Simulation summary

According to DFT-r2SCAN, the (11-20) surface of Sc2SeS [R3m] (7.3 Å film) has a calculated bandgap of 0.00 eV.
At the DFT (LDA) level, the (10-10) face of BaV2CoO8 [P-3] (13.4 Å thick film) shows a calculated bandgap of 0.00 eV.
At the PBEsol+DMFT level, the (110) face of filled Re3B-type V3PN (5.9 Å thick film) shows a calculated bandgap of 0.00 eV. When bulk V3PN (filled Re3B type, Cmcm) is measured, the band gap is 0 eV (a metal, no gap).
According to r2SCAN+SOC, the (11-20) face of beta-ditantalum nitride (10.5 Å thick film) has a calculated bandgap of 0.00 eV. Measurements on bulk Ta2N (phase not stated) find a band gap of 0 eV (metallic, no gap).
At the DFT-r2SCAN level, the (110) face of TaPt5 [C2/m] (14.1 Å thick film) shows a calculated bandgap of 0.00 eV.
At the DFT-HSE06 level, the (001) face of TaIrSi [Pnma] (7.3 Å thick film) shows a calculated bandgap of 0.00 eV.
At the evGW0@PBEsol level, indium monosulfide (InS) [R-3m] shows a calculated bandgap of 1.73 eV. In the lab, InS (Pnnm) shows a band gap of 1.9 eV (single crystal, 300 K, optical measurements).
According to DFT-HSE06, BaAl3GaO7 [P63] has a calculated bandgap of 6.11 eV.
According to DFT-r2SCAN, In3GaNAs3 [Cm] has a calculated bandgap of 0.00 eV.
At the DFT-HSE06 level, Y3GaSi3 [Imm2] shows a calculated bandgap of 0.00 eV.
At the DFT-HSE06 level, the (100) surface of SrHfIr2Al [I-4m2] (4.2 Å film) shows a calculated bandgap of 0.00 eV.
At the DFT-HSE06 level, the (11-20) face of ScAgGe [P-6m2] (6.5 Å thick film) shows a calculated bandgap of 0.00 eV.
According to DFT-r2SCAN, CdHg5Te6 [P31m] has a calculated bandgap of 0.00 eV.
At the PBE0@PBE level, tetragonal BiOCl [P4/nmm] shows a calculated bandgap of 4.27 eV. Measurements on it find a band gap of 3.2 eV (approximate value).
At the DFT-HSE06 level, the (001) face of In6GaBi2 [C2/m] (7.9 Å thick film) shows a calculated bandgap of 0.00 eV.
At the DFT-r2SCAN level, the (11-20) face of SrMg2Rh [R3m] (9.2 Å thick film) shows a calculated bandgap of 0.00 eV.
According to DFT-PBEsol, a (110) film of ThIrBi (about 7 Å thick) has a calculated bandgap of 0.00 eV.
At the BEEF-vdW level, a slab cut parallel to the (001) plane of Au5Zn2Ga2 (film thickness ~10 Å, plane indexed on the ordered lattice, Cu replacing the outermost Au atoms) shows a calculated bandgap of 0.00 eV.
At the DFT-HSE06 level, the (100) surface of CsMgBi [P4/nmm] (10.0 Å film) shows a calculated bandgap of 1.04 eV.
According to DFT-HSE06, the (10-10) face of Cu2Si [P-62m] (4.0 Å thick film) has a calculated bandgap of 0.00 eV.
According to PBEsol+DMFT, the (010) face of NaMn3O6 [C2/m] (8.4 Å thick film) has a calculated bandgap of 1.38 eV.
According to DFT-r2SCAN, the (010) face of Au3Sb2 [Ibam] (11.3 Å thick film) has a calculated bandgap of 0.00 eV.
According to HISS, the (010) face of La6CO5 [C2/m] (5.5 Å thick film) has a calculated bandgap of 0.00 eV.
At the DFT-HSE06 level, the (001) face of cobalt tellurite (CoTeO3) [Pnma] (10.5 Å thick film) (remark: not the ground state) shows a calculated bandgap of 3.97 eV.